Calculations on the (010) surface of Mg3SSe2 in Cc (18.6 Å film) with N12-SX yield an EA of 2.64 eV.

Calculations on a neutral In vacancy (site 1 of 2) in In5Ga3Te8 in I4/mmm (32-atom cell) with r2SCAN meta-GGA yield a density of states within about 0.4 eV of the Fermi energy of 0.369 states/eV per atom.

Calculations on cubic Cs2KRhCl6 in Fm-3m, No. 225 with DFT (PBEsol) yield an electron effective mass m* of 0.84 m_0.

With r²SCAN+SOC, we obtain for a neutral Hf vacancy (site 2 of 2) in BaHf4S8 in R-3m (26-atom cell) a density of states within about 0.4 eV of the Fermi energy of 0.357 states/eV per atom.

Calculations on tetragonal HfCuAl5 in P4/mmm, No. 123 with r2SCAN meta-GGA yield a density of states within about 0.4 eV of the Fermi energy of 0.408 states/eV per atom.

With MACE-MPA-0 (machine-learned potential), we obtain for Lu2O3 in R-3c a V/N of 13.6 Å3/atom. Experimentally, Lu2O3 (I213) has a volume of 13.94 Å³/atom (diffraction).

Calculations on the Mo_Ta^{×} defect in a sheet of TaMoSe4 (36-atom host supercell) with MS0 yield a density of states within about 0.4 eV of the Fermi energy of 0.445 states/eV per atom.

Calculations on the Cu_Rh defect in tetragonal MgRh2Pt in P4/mmm, No. 123 (sublattice concentration 1/16) with HSE06 hybrid DFT yield a density of states within about 0.4 eV of the Fermi energy of 0.503 states/eV per atom.

With HISS, we obtain for tetragonal In2GaPSb2 (100) in I-4m2, No. 119 (10.9-Å-thick slab) a theoretical VBM–CBM gap of 1.23 eV.

With r2SCAN meta-GGA, we obtain for the Mn_Cr defect (14-fold site) in cubic chromium (Cr) in Pm-3n, No. 223 (sublattice concentration 1/32) a lattice constant a of 4.505 Å, a mean dopant-site bond length (CN = 14) of 2.613 Å and a lattice volume change on a per-atom basis of -0.253 %.

With DFT (PBEsol), we obtain for cubic Mn8Co4Si3Ge in P-43m, No. 215 a magnetic moment of 0.75 μB/atom.

With r²SCAN+D3(BJ), we obtain for W substituting for V in 1T-VS2 in P-3m1 (1 in 9) (remark: doubtful: it includes the strain energy of another functional's geometry) a substitution energy E_sub of 1.53 eV.

Calculations on rhombohedral Pt3Ni4 (11-20) in R-3m, No. 166 (4.0-Å-thick slab) with DFT (PBEsol) yield a density of states within about 0.2 eV of the Fermi energy of 1.803 states/eV per atom, a spin polarisation near the Fermi level of -61.08 % and a maximum atom-resolved spin moment of 0.912 μB.

Calculations on tetragonal CaNiGe (100) in P4/nmm, No. 129 (12.4-Å-thick slab) with r2SCAN meta-GGA yield a density of states within about 0.2 eV of the Fermi energy of 0.665 states/eV per atom.

Calculations on monoclinic Ga4AlP4Sb (010) in Cm, No. 8 (7.9-Å-thick slab) with SOGGA yield a VBM depth below vacuum of 5.15 eV.

With r²SCAN+rVV10, we obtain for orthorhombic YPd5Al2 in Fmmm, No. 69 (remark: doubtful) a density of states within about 0.4 eV of the Fermi energy of 0.249 states/eV per atom.

With EAM (force field), we obtain for tetragonal NiAgCu5 in I4mm, No. 107 (remark: without LO-TO splitting) a maximum zone-center phonon frequency (no LO-TO splitting) of 265 1/cm.

With DFT (PBEsol), we obtain for monoclinic Zr2RhAu6 in C2/m, No. 12 a lowest optical phonon frequency at Γ (imaginary shown as negative) of 66.34 1/cm.

Calculations on orthorhombic Cd3Hg2SeTe4 (100) in Imm2, No. 44 (9.1-Å-thick slab) with HSE06 hybrid DFT yield a theoretical VBM–CBM gap of 1.65 eV.

Calculations on the Pd_Si defect in α-cristobalite silica (sublattice concentration 1/8) with MACE-MPA-0 (machine-learned potential) (remark: doubtful) yield a substitution energy E_sub of 10.46 eV.

With DFT (PBEsol), we obtain for tetragonal Ca2ZnNSb in P4/mmm, No. 123 a density of states within about 0.4 eV of the Fermi energy of 0.119 states/eV per atom, an arithmetic mean of the Voigt and Reuss shear moduli of 48.63 GPa, a Young's modulus (Voigt–Reuss–Hill average) of 118.5 GPa, an elastic stiffness coefficient c11 of 129.0 GPa, an elastic stiffness coefficient c12 of 17.07 GPa and an elastic stiffness coefficient c13 of 53.01 GPa.

Calculations on the (110) surface of tetragonal magnesium boron nitride (Mg3BN3) in P4/mmm, No. 123 (10.9-Å-thick slab) with optB88-vdW (remark: doubtful: it includes the strain energy of another functional's geometry) yield a surface energy σ of 0.87 J/m^2.

Calculations on monoclinic Hg6SeTe5 in P2, No. 3 with r2SCAN meta-GGA yield a lattice constant a of 7.977 Å, a unit-cell edge length b of 4.691 Å and a c lattice constant of 10.31 Å.

Calculations on rhombohedral YZrHCl (11-20) in R3m, No. 160 (3.5-Å-thick slab) with optB88-vdW yield a work function φ of 3.24 eV.